Relaxed structures from a DFT study of Zr on Mo's site in MoS2 (R3m)

They can include metastable forms and reference structures, such as a clean host or a free molecule. Learned potentials proposed many of the starting structures, and made any amorphous part.

A periodic cell (Mo15S32Zr, charge -2), relaxed in DD-RSH-CAM with forces of up to 0.10 eV/Å left:
48
Lattice="6.3508 -3.6667 -6.1949 0 7.3333 -6.1949 6.3508 3.6667 6.1949" pbc="T T T"
Zr 6.353 3.666 -12.369
S 6.351 -1.727 -7.76
S 1.677 6.368 -7.754
S 11.025 6.368 -7.755
S 4.764 0.939 -7.723
S 7.939 0.939 -7.722
S 3.195 3.657 -7.722
S 6.352 3.667 -7.723
S 9.508 3.657 -7.721
S 4.783 6.409 -7.716
S 7.921 6.409 -7.716
Mo 4.755 -0.874 -6.18
Mo 7.949 -0.874 -6.179
Mo 3.188 1.839 -6.18
Mo 6.352 1.844 -6.181
Mo 9.517 1.839 -6.179
Mo 1.625 4.552 -6.179
Mo 4.777 4.575 -6.18
Mo 7.929 4.576 -6.179
Mo 11.08 4.554 -6.178
Mo 3.22 7.319 -6.178
Mo 6.353 7.321 -6.177
Mo 9.486 7.319 -6.177
S 6.351 -1.721 -4.596
S 4.764 0.939 -4.637
S 7.939 0.939 -4.637
S 3.197 3.654 -4.636
S 6.352 3.665 -4.638
S 9.508 3.655 -4.635
S 1.685 6.361 -4.597
S 4.785 6.407 -4.638
S 7.92 6.408 -4.638
S 11.024 6.364 -4.597
S 3.173 1.832 -1.507
S 6.351 1.832 -1.511
S 9.529 1.831 -1.507
S 4.763 4.585 -1.512
S 7.939 4.585 -1.513
S 6.351 7.341 -1.506
Mo 4.763 2.749 0.019
Mo 7.941 2.749 0.018
Mo 6.352 5.503 0.019
S 3.169 1.829 1.54
S 9.534 1.83 1.539
S 6.352 7.344 1.538
S 6.352 1.831 1.551
S 4.762 4.585 1.551
S 7.942 4.585 1.55
